Calculated properties

Fe4Sr4O11 [Cmmm], [001] axis strained by -3%, remaining dimensions unchanged by r2SCAN meta-GGA => total magnetic moment per atom 0.91 μB per atom
Cu4GaVO8 [I-4m2] by AM05 => total magnetic moment per atom 0.19 μB per atom
Cu2Co3 [P3m1] by GGA-PBE => total magnetic moment per atom 0.95 μB per atom
ZnCoFeSi [F-43m] by SCAN => total magnetic moment per atom 1.02 μB per atom
rutile iron(II) fluoride by r²SCAN+rVV10 => total magnetic moment per atom 0.00 μB per atom; vs observed: FeF2 (amorphous): saturation moment per atom 1.3 μB (film, approximate; saturated at high field, below 21 K, magnetization)
CoMnBa2O6 [P4/mmm] by r2SCAN meta-GGA => total magnetic moment per atom 0.70 μB per atom
MnWS2Se2 [P3m1] by GGA-PBE => total magnetic moment per atom 0.21 μB per atom
MoZrNb2O8 [Pmm2] by GGA-PBE => total magnetic moment per atom 0.15 μB per atom
L11 CuNi, (0001) in-plane biaxial strain of -1.2% by GGA-PBEsol (remark: doubtful) => total magnetic moment per atom 0.08 μB per atom
TaFeSr2O6 [P4/mmm], [100] axis strained by +1.5%, remaining dimensions unchanged by r2SCAN meta-GGA => total magnetic moment per atom 0.47 μB per atom
KLaNbRuO6 [F-43m] by vdW-DF-cx => total magnetic moment per atom 0.03 μB per atom
Ir2FeTiB2 [Amm2] by GGA-PBE => total magnetic moment per atom 0.06 μB per atom
CrMgSr3O6 [C2/c] by PBE+U => total magnetic moment per atom 0.18 μB per atom
SrAsFeCrO6 [R3] by GGA-PBE => total magnetic moment per atom 0.30 μB per atom
NiCrAs [P-62m], +2.25% [11-20]/[1-100] shear strain by GGA-PBEsol => total magnetic moment per atom 0.94 μB per atom; vs observed: unstrained NiCrAs (P-62m): saturation moment per atom 0.3713 μB (powder, 4.2 K, SQUID magnetometry)
ReSnSe4 [P3m1], at a pressure of 4 GPa by DFT-LDA => total magnetic moment per atom 0.13 μB per atom
LaFeTlO4 [Cmme] by r2SCAN meta-GGA => total magnetic moment per atom 0.00 μB per atom
TiFeBiPbO6 [Imm2] by mBJ => total magnetic moment per atom 0.50 μB per atom
FePt2 [P-3m1], on the lattice of FeCo2 by MS2 => total magnetic moment per atom 1.04 μB per atom
manganese(II) iodide [C2/m], [010] axis strained by +1.6%, remaining dimensions unchanged by rev-vdW-DF2 => total magnetic moment per atom 0.00 μB per atom
MgCu3O4 [Amm2] by LDA+U => total magnetic moment per atom 0.37 μB per atom
TiCaAsCl [Pmm2] by GGA-PBE (remark: doubtful: the run may have ended in a false, metastable or unconverged electronic or spin state) => total magnetic moment per atom 0.00 μB per atom
Mn3GaN [Pm-3m] by PW91 => total magnetic moment per atom 0.56 μB per atom
V2S3Se, free-standing 2D crystal by r2SCAN meta-GGA => total magnetic moment per atom 0.33 μB per atom
WMnB8 [P2/m] by DFT-LDA => total magnetic moment per atom 0.05 μB per atom
ZnMn2O4 [I41/amd], -1.2% uniaxial strain along [001] by GGA-PBE (remark: not the ground state) => total magnetic moment per atom 1.14 μB per atom
ZnMnTe2 [Pmmm], on the lattice of CdMnTe2 by GGA-PBEsol => total magnetic moment per atom 0.00 μB per atom
VMoS4 [P-6m2] by GGA-PBEsol => total magnetic moment per atom 0.10 μB per atom
CrCo2CuO4 [C2/m], (001) in-plane biaxial strain of +0.5% by GGA-PBEsol => total magnetic moment per atom 0.53 μB per atom
MoWCo2O8 [P2], -3.6% uniaxial deformation along [100] by GGA-PBE => total magnetic moment per atom 0.50 μB per atom
rhombohedral Cr2Se3 [R-3], +1.2% biaxial strain in the (0001) plane by WC => total magnetic moment per atom 1.20 μB per atom
calcite-type manganese carbonate, (10-10) in-plane biaxial strain of -1.5% by LDA+U => total magnetic moment per atom 0.00 μB per atom